Simulation summary

A nanosheet of GST124 in R3m (1 layer) was studied in rVV10, where its computed band-gap energy equals 0.28 eV.
the (010) orthorhombic cadmium stannate surface (9.9 Å film) was studied in PBEsol, where its EA equals 5.28 eV.
In the lab, MgCuAs (P4/nmm) shows a volume of 16.31 Å³/atom (diffraction). Within PBE, MgCuAs in P4/nmm is found to have a volume of 16.9 Å³/atom.
Neutral Ti(Hf) in HfTi3N4 in Pm-3m (32-atom cell) was studied in r²SCAN, where its average outward relaxation of the first-neighbor shell around the defect equals -0.026 angstrom and its max. displacement of host atoms equals 0.040 angstrom.
A (100) film of Cu3In2AlO6 (about 14 Å thick (on the ordered crystal's own axes), with Se for the outermost O) was studied in PBEsol, where its nearest-neighbor distance averaged over all atoms equals 1.942 angstrom, its thickness d from the bottommost to the topmost atom equals 15.05 angstrom and its minimum distance d_min from a substitution site to any atom in the rest of the slab equals 2.227 angstrom.
Within WC, Pd2Pt2GeSi3 in Pm (remark: doubtful: the average over energy may be far from the value at the Fermi level itself, and can even change the other way) is found to have a near-Fermi-level density of states (DOS, window half-width ≈ 0.4 eV) of 0.272 states/eV per atom.
Within PBE+D3(BJ), TaPtAs2Br2 in Pm is found to have a lattice parameter along the a axis of 5.912 angstrom, a lattice parameter b of 3.261 angstrom, a cell length c of 7.462 angstrom, a calculated density of 8.512 g cm⁻³, a nearest-neighbor distance averaged over all atoms of 2.578 angstrom and a conventional unit cell angle β of 111.6 °.
SnGe in Pmma was studied in MS2, where its near-Fermi-level density of states (DOS, window half-width ≈ 0.4 eV) equals 0.093 states/eV per atom.